According to vdW-DF3-opt1, MgZnO2 (No. 141) (at 5 gigapascals) has an atomic volume of 9 Å^3/atom.

According to DFT-PBEsol, Cd2ZnSeS2 (No. 36) has an atomic volume of 24 Å^3/atom.

At the r2SCAN+D3(BJ)-ATM level, orthorhombic potassium niobium oxide (-0.8% biaxial strain parallel to (010)) shows an atomic volume of 13 Å^3/atom. In experiments on unstrained KNbO3 (Amm2), the volume is 12.94 Å³/atom (diffraction).

According to hybrid DFT (HSE06), LaNiGa3 (No. 119) has an atomic volume of 19 Å^3/atom.

At the DFT-PBEsol level, Al2B2AsP3 (No. 6) shows an atomic volume of 16 Å^3/atom.

At the r2SCAN+rVV10 level, NiTaF6 (No. 225) (remark: doubtful) shows an atomic volume of 16 Å^3/atom.

According to r2SCAN+rVV10, TaVGe (I4/mmm) has an atomic volume of 15 Å^3/atom.

According to r2SCAN0, BaAg2SiTe3Se (No. 8) has an atomic volume of 31 Å^3/atom.

At the OFR2 level, Hf4CuZn (P4/mmm) shows an atomic volume of 19 Å^3/atom.

According to OFR2, LaYGeSe (No. 160) has an atomic volume of 27 Å^3/atom.

At the SevenNet-l3i5 (machine-learned potential) level, CoSb2-type iridium pernitride (-1.2% axial strain in the [010] direction) shows an atomic volume of 9 Å^3/atom.

According to DFT (r2SCAN), marcasite-type FeSe2 (Pnnm) (+2% biaxial strain in the (010) plane) has an atomic volume of 17 Å^3/atom. Experiment gives unstrained FeSe2 (Pnnm) a volume of 16.48 Å³/atom (50 K, diffraction).

At the CHGNet 0.3.0 (machine-learned potential) level, MgB2GeN4 (No. 121) shows an atomic volume of 9 Å^3/atom.

According to PET-MAD-S 1.6+D3(BJ) (machine-learned potential), Li7TaO6 (No. 146) (+2.4% axial strain in the [0001] direction) has an atomic volume of 9 Å^3/atom.

At the MACE-MPA-0 (machine-learned potential) level, CsTaTeO6 (No. 149) shows an atomic volume of 19 Å^3/atom.

At the DFT (LDA) level, half-Heusler TiPtSn (No. 216) shows an atomic volume of 19 Å^3/atom. As measured, TiPtSn (F-43m) has a volume of 19.48 Å³/atom (diffraction).

According to SCAN+rVV10, Ti2Rh (No. 139) (-0.5% biaxial strain parallel to (100)) has an atomic volume of 15 Å^3/atom.

At the DFT (r2SCAN) level, Ti3AgN (P63/mmc) shows an atomic volume of 14 Å^3/atom.

At the r2SCAN+rVV10 level, In2AlBAs4 (No. 38) (+1.5% biaxial strain parallel to (001)) shows an atomic volume of 23 Å^3/atom.

At the BEEF-vdW level, chromium diphosphide (CrP2) (No. 187) shows an atomic volume of 15 Å^3/atom.

At the DFT (r2SCAN) level, LaZnSi (No. 187) (+2% biaxial strain parallel to (0001)) shows an atomic volume of 23 Å^3/atom.

According to DFT (r2SCAN), In4AlP2N3 (No. 44) has an atomic volume of 18 Å^3/atom.

According to DFT (LDA), BaSr2S3 (Immm) has an atomic volume of 28 Å^3/atom.

According to DFT-PBEsol, Co2Pt2CuAl (P4mm) has an atomic volume of 13 Å^3/atom.

According to PET-MAD-S 1.6 (machine-learned potential), In2Ga5AlN8 (No. 156) has an atomic volume of 12 Å^3/atom.

At the PET-OMat-S+D3(BJ) (machine-learned potential) level, Cs2TaSBr5 (No. 107) shows an atomic volume of 34 Å^3/atom.

At the PET-OMat-S (machine-learned potential) level, CsLaHgBr6 (No. 149) (at 1 gigapascals) shows an atomic volume of 41 Å^3/atom.

At the r2SCAN+D3(BJ) level, ZrSnSe2Te2 (C2/m) shows an atomic volume of 28 Å^3/atom.

At the SevenNet-l3i5 (machine-learned potential) level, Y2ScIn2 (No. 71) (remark: doubtful: it relaxed to a cell whose proportions differ from the given one's by over 8%) shows an atomic volume of 28 Å^3/atom.

At the PET-MAD-S 1.6 (machine-learned potential) level, Mg2PbHg3Se3Te3 (No. 8) shows an atomic volume of 33 Å^3/atom.

At the DFT-PBEsol level, Hg3ZnSTe3 (No. 160) (-1.2% biaxial strain parallel to (11-20)) shows an atomic volume of 30 Å^3/atom.

At the DFT (r2SCAN) level, TiNb4 (No. 166) shows an atomic volume of 18 Å^3/atom.